Crystal  Symmetry  Case  experiment  Functional  Remark  Calculated band gap [eV]
CHg2LaOs2  No. 123  on the lattice of LaOs2Zn2C  -  HSE06 hybrid DFT  -  0.00
Cs2Cu2HfTe4  No. 21  -  -  DFT (PBEsol)  -  0.87
Cu2O6Sn3Zn  No. 99  on the lattice of Cd2Sn3ZnO6  -  DFT-LDA  -  0.00
PtS3SeV  No. 6  on the lattice of SnPtS3Se  -  r²SCAN+rVV10  doubtful: the cells may differ in a second way, such as a distortion that only some of them made, so their differences needn't come from the stated change  0.00
CdO6SnZn3  No. 160  -  -  TASK  -  0.89
N2TaTi2V  No. 99  -1.5% biaxial strain in the (100) plane  -  HSE06 hybrid DFT  -  0.00
wurtzite-stannite Cu2GeS4Zn  -  +1.6% uniaxial strain along [010], other dimensions held  unstrained Cu2GeS4Zn (orthorhombic, Pmn21): band gap 2.1 eV  HSEsol  -  1.69
Al5NbTi6  No. 10  -  -  HSE06 hybrid DFT  -  0.00
GeNa2Te4Zn  No. 82  on the lattice of Na2ZnSnTe4  -  MS2  -  1.56
H-type La2O7Si2  No. 2  +0.75% uniaxial strain along [010]  -  DD-RSH-CAM  -  8.58
CuHgLiS4Si  No. 82  -  -  HSE12s  -  2.38
Br2I2K2Te  No. 38  -  -  r2SCAN meta-GGA  -  1.71
Ca3WO6  Fm-3m  -  Ca3WO6 (P21/c): band gap 3.6 eV (powder, diffuse reflectance)  HSE06@PBE  -  4.60
MnFeCo2Si2  Pmc21  -  -  DFT (PBEsol)  -  0.00
Hf2Ir3Ru3Sc3Zr  No. 44  -1.5% biaxial strain in the (010) plane  -  HSE06 hybrid DFT  -  0.00
Hg4PbSeTe4  No. 44  on the lattice of CdHg4SeTe4  -  DFT-LDA  -  0.52
ordered Ge0.875Si0.125  No. 115  -  -  DFT-LDA  -  0.17
In2AlPAs2  P3m1  at 1.5 GPa  -  HSE12s  -  1.37
CaEuFe4Si4  No. 65  -3% biaxial strain in the (010) plane  -  HSE06 hybrid DFT  -  0.00
Ni6PdPt  No. 187  spins alternating (0001) planes  -  BLYP  -  0.00
MgTaAu6  P4/mmm  -  -  rev-vdW-DF2  -  0.00
BaMnO6SrZr  No. 216  spins parallel  -  DFT-LDA  -  1.06
CF4  Fdd2  -  -  r²SCAN+D3(BJ)  -  10.30
BeP2  No. 14  -  -  PBEsol0  -  2.40